{"compound": "Sr4Cu2Al3 (1 1 0)", "space_group": "C2/m", "system": "slab thickness = 15.5 Å", "method": "HSEsol", "near-Fermi-level density of states (DOS, window half-width ≈ 0.2 eV) [states/eV per atom]": 0.559}
{"compound": "SnGe5", "space_group": "Cm", "system": "V_Sn^0 (site 2 of 2), supercell of 36 atoms, under germanium-rich conditions", "method": "GGA-PBEsol", "E_f [eV]": 2.15}
{"compound": "HgGeSe", "space_group": "P3m1", "system": "Zn substituting for Hg, 1 in 9", "method": "GGA-PBEsol", "near-Fermi-level density of states (DOS, window half-width ≈ 0.4 eV) [states/eV per atom]": 0.220}
{"compound": "SrRh2As2 (0 0 1)", "space_group": "P21/c", "system": "slab thickness = 8.4 Å", "method": "HSE", "remark": "doubtful", "workfunction [eV]": 4.02}
{"compound": "MgPd2Au5", "space_group": "Pbam", "system": "Cd_Au (site 3 of 3), 1 of 20 replaced", "method": "optB88-vdW", "near-Fermi-level density of states (DOS, window half-width ≈ 0.4 eV) [states/eV per atom]": 0.267}
{"compound": "PtPd3Ga4", "space_group": "R3", "system": "V_Pd^0, relative to the pure elements, supercell of 32 atoms", "method": "HSE", "remark": "doubtful: it includes the strain energy of another functional's geometry", "E_f [eV]": 1.95}
{"compound": "Hf2Co2Au (1 0 0)", "space_group": "P4/mbm", "system": "slab thickness = 6.9 Å", "method": "DFT-LDA", "workfunction [eV]": 3.60}
{"compound": "Fe7Ni2", "system": "(0001) film, about 7 Å thick ({111} on the underlying cubic axes), with Co for the outermost Fe", "method": "HISS", "near-Fermi-level density of states (DOS, window half-width ≈ 0.2 eV) [states/eV per atom]": 0.248, "spin polarization near E_F [%]": -8.09, "largest local magnetic moment (spin contribution) [Bohr magnetons]": 3.414}
{"compound": "MgZrAl", "space_group": "P-62m", "system": "(10-10) surface, 6.8 Å film", "method": "r²SCAN", "near-Fermi-level density of states (DOS, window half-width ≈ 0.2 eV) [states/eV per atom]": 1.009}
{"compound": "Ca5S4Se", "space_group": "C2/m", "system": "(010) surface, 8.0 Å film", "method": "PBEsol+D3", "remark": "doubtful: it includes the strain energy of another functional's geometry", "surface energy σ [J m-2]": 1.18}
{"compound": "Mn3Rh2Pt (10-10)", "space_group": "P-3m1", "system": "slab thickness = 7.4 Å", "method": "vdW-DF2", "theoretical electronic band gap [eV]": 0.00}
{"compound": "Zr2Co", "space_group": "I4/mcm", "method": "r²SCAN-L", "remark": "doubtful: it includes the strain energy of another functional's geometry", "E_form [eV/atom]": -0.22, "experiment": "formation enthalpy = -79.3 kJ/mol (by direct synthesis calorimetry)"}
{"compound": "NdIrSi3", "space_group": "I4mm", "method": "GGA-PBEsol", "cell parameter a [Å]": 4.184, "c [Å]": 9.805}
{"compound": "AgNO3", "space_group": "R-3c", "system": "Cd_Ag, 1 of 6 replaced", "method": "HSE", "remark": "doubtful: it includes the strain energy of another functional's geometry", "substitution energy E_sub [eV]": 0.08}
{"compound": "Ti3TaGa2C2 (11-20)", "space_group": "P3m1", "system": "slab thickness = 6.1 Å", "method": "r²SCAN", "surface energy σ [J m-2]": 2.57}
{"compound": "BaSrLa2Cu2S6", "space_group": "Amm2", "method": "GGA-PBEsol", "strong optical absorption onset E_onset at 10 μm⁻¹ [eV]": 2.772, "R at 589 nm [%]": 26.04, "refractive index at 589 nm": 3.079, "k (589 nm)": 0.118, "refractive index at 193 nm": 2.199, "k (193 nm)": 1.742}
{"compound": "Mg2LaAu4Zn (11-20)", "space_group": "R-3m", "system": "slab thickness = 4.5 Å", "method": "HSE", "theoretical electronic band gap [eV]": 0.00}
{"compound": "SrAuBi (11-20)", "space_group": "P-6m2", "system": "slab thickness = 11.9 Å", "method": "r²SCAN+D3(BJ)-ATM", "workfunction [eV]": 3.36}
{"compound": "ZrSi3O8", "space_group": "Cmmm", "method": "r²SCAN", "cell parameter a [Å]": 6.005, "unit cell dimension b [Å]": 6.299, "c [Å]": 5.723}
{"compound": "TiCuGeSi (1 0 0)", "space_group": "P4/nmm", "system": "slab thickness = 3.6 Å", "method": "HSE", "remark": "doubtful", "workfunction [eV]": 4.01}
{"compound": "Mo4IrPt2Ni", "space_group": "Amm2", "method": "GGA-PBEsol", "V/N [A^3/atom]": 14.4}
{"compound": "In8P3As5", "space_group": "R3m", "system": "V_P^0 (site 2 of 3), relative to the pure elements, supercell of 48 atoms", "method": "HSE", "remark": "doubtful: it includes the strain energy of another functional's geometry", "E_f [eV]": 3.00}
{"compound": "NiAs-type MoN", "space_group": "P63/mmc", "method": "GGA-PBEsol", "V/N [A^3/atom]": 9.8, "experiment": "MoN (P63mc): volume = 10.01 Å³/atom (diffraction)"}
{"compound": "Cu5Sb", "space_group": "C2/m", "system": "(010) surface, 5.6 Å film", "method": "HSE", "workfunction [eV]": 4.49}